Simulation summary

compound & symmetry & case & lab value & functional & volume [Å³ per atom] \\
\hline
Bi-V & - & - & Bi (R-3m): volume 35.07 Å³/atom (78 K, diffraction) & r2SCAN+D3(BJ) & 30.3 \\
C$_{3}$Si$_{2}$Zr$_{5}$ & R$\bar{3}$m, No. 166 & under an applied pressure of 6 GPa & - & LDA & 14.5 \\
AlAs$_{6}$Ga$_{3}$In$_{2}$ & P3m1, No. 156 & (0001) biaxial strain, ε = +0.5% & - & PBEsol & 24.7 \\
Cu$_{3}$InO$_{2}$ & R$\bar{3}$m, No. 166 & (0001) biaxial strain, ε = +2.4% & - & r2SCAN & 16.0 \\
ordered Ge$_{0.5}$Si$_{0.5}$O$_{2}$ & F$\bar{4}$3m, No. 216 & - & - & PBEsol & 18.9 \\
S$_{3}$Se$_{4}$TeW$_{4}$ & Cm, No. 8 & - & - & rev-vdW-DF2 & 20.3 \\
GaIn$_{3}$SSe$_{3}$ & P3m1, No. 156 & (0001) biaxial strain, ε = -1.6% & - & PBE+D3(BJ) & 26.5 \\
YScSi2O7 & C2 & +2.4% biaxial strain in the (001) plane & - & PET-MAD-S 1.6 (machine-learned potential) & 12.4 \\
B$_{8}$CrMo & C2/m, No. 12 & +1.6% [010] uniaxial strain & - & PBEsol & 7.9 \\
O$_{3}$SnSr & Pm$\bar{3}$m, No. 221 & under an applied pressure of 20 GPa & O3SnSr (Pnma) at ambient pressure: volume 13.07 Å³/atom (diffraction) & MACE-MPA-0 (machine-learned potential) & 12.5 \\
cubic CdF$_{2}$ & - & under an applied pressure of 8 GPa & CdF2 (Fm-3m) at ambient pressure: volume 13.03 Å³/atom (diffraction) & r2SCAN & 12.4 \\
BaHfO$_{6}$SrTi & F$\bar{4}$3m, No. 216 & - & - & SevenNet-l3i5 (machine-learned potential) & 13.6 \\
pyrite-type IrO$_{2}$ & - & - & IrO2 (P42/mnm): volume 10.68 Å³/atom (diffraction) & LDA & 9.4 \\
ordered InSe$_{0.5}$S$_{0.5}$ & R3m, No. 160 & - & - & PET-OMAD-S+D3(BJ) (machine-learned potential) & 25.9 \\
ordered Ga$_{0.5}$Al$_{0.5}$P & R3m, No. 160 & under an applied pressure of 0.5 GPa & - & PBE+D3(BJ) & 20.1 \\
BrCa$_{2}$Cl$_{5}$K$_{2}$ & Cmmm, No. 65 & - & - & PET-MAD-S 1.6+D3(BJ) (machine-learned potential) & 31.2 \\
CoNi4Si10 & Immm & +1% uniaxial strain along [001] & - & PW91 & 13.5 \\
S$_{2}$Ti & P$\bar{3}$m1, No. 164 & (0001) biaxial strain, ε = +3% & unstrained S2Ti (P-3m1): volume 18.96 Å³/atom (diffraction) & PBE+D3(BJ) & 18.8 \\
LaO$_{6}$RbSrTe & F$\bar{4}$3m, No. 216 & - & - & LDA & 15.0 \\
B2 RuZr & Pm$\bar{3}$m, No. 221 & under an applied pressure of 8 GPa & RuZr (Pm-3m) at ambient pressure: volume 17.16 Å³/atom (diffraction) & PET-OMat-S (machine-learned potential) & 16.8 \\
ZnO & F-43m & - & ZnO (P63mc): volume 11.90 Å³/atom (293 K, diffraction) & PBEsol & 11.8 \\
In6SbAs5 & P3m1 & -3% uniaxial strain along [0001] & - & GFN1-xTB (tight binding) & 28.9 \\
Ag & Fm$\bar{3}$m, No. 225 & - & volume 17.05 Å³/atom (293 K, diffraction) & MEAM (force field) & 16.9 \\
GeSiTaTi & Pmmm, No. 47 & (001) biaxial strain, ε = +2% & - & PET-OMat-S (machine-learned potential) & 16.2 \\
CSn & P$\bar{6}$m2, No. 187 & - & - & MACE-MPA-0 (machine-learned potential) & 14.0 \\
NbO$_{6}$PbSr$_{2}$ & P4/mmm, No. 123 & - & - & vdW-DF-C09 & 14.8 \\
NiSi$_{2}$ & Fm$\bar{3}$m, No. 225 & -2% [001] uniaxial strain & unstrained NiSi2 (Fm-3m): volume 13.17 Å³/atom (diffraction) & PET-OMAD-S (machine-learned potential) & 13.0 \\
low cristobalite (O$_{2}$Si) & - & - & volume 14.11 Å³/atom (10 K, diffraction) & revPBE & 14.1 \\
ordered Ge$_{0.5}$Si$_{2.5}$N$_{4}$ & Pm, No. 6 & -1% [100] uniaxial strain & - & PET-OMat-S (machine-learned potential) & 10.9 \\
Ba$_{2}$F$_{3}$N$_{3}$Zr$_{2}$ & P4mm, No. 99 & (001) biaxial strain, ε = -0.5% & - & PET-OMAD-S (machine-learned potential) & 16.3 \\
A7 Sb & - & +1.2% [0001] uniaxial strain & unstrained Sb (R-3m): volume 29.99 Å³/atom (78 K, diffraction) & PET-OMat-S (machine-learned potential) & 32.2 \\
AgCoNa$_{2}$O$_{3}$ & P$\bar{1}$, No. 2 & - & - & PBE+U & 14.1 \\